thallium copper selenide Tl$_3$Cu$_2$Se$_3$ (P4mm) by PBEsol with the coupling to phonons → electronic heat capacity coefficient γ$_{el}$ 5.94 mJ/(mol K²)
zirconium telluride ZrTe$_2$ (Fd$\bar{3}$m) by r2SCAN meta-GGA → cell volume per atom 32.5 Å³/atom
magnesium gold nitride MgAuN (F$\bar{4}$3m) by r2SCAN meta-GGA → net magnetic moment μ 0.00 μ_B/atom
SmSiBO5 (P31) by HSE06 hybrid DFT (remark: 4f levels left out) → calculated E$_g$^dir 7.27 eV
Li$_3$SeCl (R3m) by the Bethe-Salpeter equation (on r2SCAN's bands) → BSE-calculated electron–hole binding energy of the lowest-lying spin-singlet exciton 0.470 eV, first bright exciton energy above S$_1$ 0.000 meV, E(first non-dark singlet) − E(S$_1$) 0.000 meV, first bright exciton's total oscillator strength 1.83 per nm³, oscillator strength of the first bright exciton along its strongest polarization direction 2.7 per nm³, energy of the lowest singlet exciton relative to the lowest triplet 57.9 meV
ZrRh2P2 (P-3m1) by PBEsol, at 300 K with vibrations → atomic volume at 300 K with phonon contributions (PBEsol) 15.57 Å³/atom
LiSrBi intermetallic (Pnma) by r2SCAN+rVV10 → calculated E$_g$ 0.91 eV
YZr2H3 (P4/nmm) by r2SCAN meta-GGA → mass density 5.41 g/cm3, ΔE vs. competing phases 84 meV atom⁻¹, cohesive energy 4.23 eV per atom, total density of states (TDOS) at E$_F$ 0.60 per eV per atom
titanium sulfide TiS$_2$ (R$\bar{3}$m) by r2SCAN+rVV10 → net magnetic moment μ 0.00 μ_B/atom
LaAu$_2$Cd$_2$ intermetallic (I4/mmm) by r2SCAN meta-GGA → ΔE$_f$ -0.61 eV per atom
potassium phosphide KP$_8$ (P2/c) by HSE06 with spin-orbit coupling → difference between the direct and fundamental band gaps (HSE06+SOC) 0.08 eV, E$_g$(HSE06) − E$_g$(HSE06+SOC) 0.00 eV
lutetium rhodium hydride LuRhH$_3$ (Pm$\bar{3}$m) by r2SCAN meta-GGA → cell volume per atom 9.3 Å³/atom
tantalum nickel hydride TaNiH (Cmc2$_1$) by r2SCAN meta-GGA → ΔE$_f$ -0.15 eV per atom
BiInSe$_2$S (R3m) by r2SCAN+rVV10 → cell volume per atom 26.1 Å³/atom
Be2SiS4 (I-42m) by r2SCAN meta-GGA → cell volume per atom 17.1 Å³/atom
Bi$_2$O$_2$S (Pnnm) by r2SCAN+D4 → cell volume per atom 17.7 Å³/atom
Sr2Y5As5 (I4/mmm) by r2SCAN+rVV10 → net magnetic moment μ 0.05 μ_B/atom
Ra7BaPt (I4mm) by r2SCAN meta-GGA → ΔE$_f$ -0.24 eV per atom
Tl$_2$SiF$_6$ (Fm$\bar{3}$m) by r2SCAN+rVV10 → cell volume per atom 16.1 Å³/atom
silver iodide AgI (F$\bar{4}$3m) by r2SCAN+D4 → cell volume per atom 35.0 Å³/atom [measured: volume 34.31 Å³/atom (diffraction)]
Re2Se3S (P-1) by r2SCAN+rVV10 → ΔE$_f$ -0.50 eV per atom
SbOBr (P2$_1$/m) by an independent-particle absorption spectrum (r2SCAN, shifted to HSE06's gap) → electronic contribution to the relative permittivity at the independent-particle level 4.51, difference in optical absorption threshold between polarizations 1.06 eV, Δn(350 nm) 0.863, RI at 350 nm 2.47, calculated offset of the absorption edge above E$_g$ 0.16 eV
Na3YCl6 (R-3) by HSE06 hybrid DFT → calculated E$_g$ 6.73 eV
monoclinic Eu$_2$SiO$_4$ by r2SCAN, at 300 K with vibrations → V(300 K) from r2SCAN with phonon contributions 14.01 Å³/atom [measured: Eu2SiO4 (Pnma): volume 14.10 Å³/atom (diffraction)]
Li$_2$RhIn intermetallic (F$\bar{4}$3m) by anisotropic Eliashberg theory in PBEsol → superconducting critical temperature T$_c$ (anisotropic Migdal–Eliashberg) 0.0 K
Cs1 Ir1 S2 (P63/mmc, No. 194) by r2SCAN meta-GGA → r²SCAN minimum phonon wavenumber (q = 0 optical modes and cell-doubling modes) 24 cm-1
FeAsF$_6$ (R3) by r2SCAN+U → cell volume per atom 13.5 Å³/atom
LiCaMg intermetallic (Imma), wavelength: 350, thickness: 10 by PBEsol, from the optical spectrum → Drude plasma energy ħω_p 5.13 eV
Ta$_2$W$_5$Ru intermetallic (Fmmm), wavelength: 633, thickness: 10 by PBE, for the best-conducting or the mean polarisation → lowest plasmon excitation energy (polarization-averaged or polarized along the best-conducting direction) 14.90 eV
ZrBe$_2$ intermetallic (P6$_3$/mmc) by GGA-PBEsol → logarithmically averaged phonon energy ħω_log 26.2 meV, product λ⟨ω²⟩ of EPC constant and mean square phonon frequency 389 meV²
Nb5Te4 (I4/m) by r2SCAN+rVV10 → max. eigenvalue of the ω$_p$ tensor 3.27 eV, ħω_p,max − ħω_p,min 0.75 eV
Cs$_3$BO$_3$ (Pbam) by HSE06 hybrid DFT → calculated E$_g$ 4.03 eV